Simulation summary

InAl2PAs2 in Imm2 | GFN1-xTB (tight binding) | volume: 23 Å3/atom
MoSeS in Pm, no. 6, 1:1 superlattice | GFN1-xTB (tight binding) (remark: doubtful: it relaxed to a cell whose proportions differ from the given one's by over 8%) | volume: 19 Å3/atom
Hf2Ti2CN in I-4m2, 1 + 1 superlattice | AM05 | volume: 14 Å3/atom
Heusler Co2MnSb in Fm-3m | DFT-PBE | volume: 14 Å3/atom
Li4BaNaSi2 in P21/m, 2 + 2 superlattice | DFT-PBE | volume: 23 Å3/atom
CsSnClIBr in Pmmm, no. 47, 2:2 superlattice | AM05 | volume: 40 Å3/atom
TlPbI3 in Cmcm, no. 63 | DFT (r2SCAN) | volume: 42 Å3/atom [observed: volume 40.81 Å³/atom (diffraction)]
Fe2CuPtNi4 in P2/m, 1 + 1 superlattice | EAM (force field) | volume: 11 Å3/atom
Ba2AsPBr2 in Pc, no. 7, 2:2 superlattice | DFT-PBEsol | volume: 32 Å3/atom
ZrBr4 in P2/c, no. 13 | DFT (LDA) | volume: 30 Å3/atom
alpha-Ca | revPBE+D3(BJ) | volume: 40 Å3/atom [observed: volume 43.93 Å³/atom (298 K, diffraction)]
MnFe6Co in Amm2, no. 38 | SevenNet-l3i5 (machine-learned potential) | volume: 11 Å3/atom
CsKAl2F8 in P-4m2, no. 115, 2:2 superlattice | PET-MAD-S 1.6 (machine-learned potential) | volume: 17 Å3/atom
MgZnTe2 in P-4m2, no. 115 | PET-MAD-S 1.6+D3(BJ) (machine-learned potential) | volume: 30 Å3/atom
NiCuAl2 in P4/mmm, no. 123 | DFT-PBE | volume: 13 Å3/atom
Zr2SeTe3 in P3m1 | PBE+D3(BJ) | volume: 27 Å3/atom
Na2Ag2TeSe in P4/nmm, no. 129, 2:2 superlattice | DFT-PBEsol | volume: 23 Å3/atom
Hg4Se2TeS in P3m1, no. 156, 1:1 superlattice | MACE-MPA-0 (machine-learned potential) | volume: 32 Å3/atom
FeCo2Ni in P4/mmm, no. 123 | MEAM (force field) | volume: 11 Å3/atom
KLaHf2O6 in P4/mmm, no. 123 | MACE-MPA-0+D3(BJ) (machine-learned potential) | volume: 14 Å3/atom
Cd3SSe2 in Imm2, no. 44 | Stillinger-Weber (force field) | volume: 27 Å3/atom
TaNbN2 in Pmm2 | DFT-PBEsol | volume: 11 Å3/atom
TaWN in R3m, 1 + 1 superlattice | DFT-PBEsol | volume: 12 Å3/atom
NaSbSe2 in Pmmn, no. 59 | revTPSS | volume: 26 Å3/atom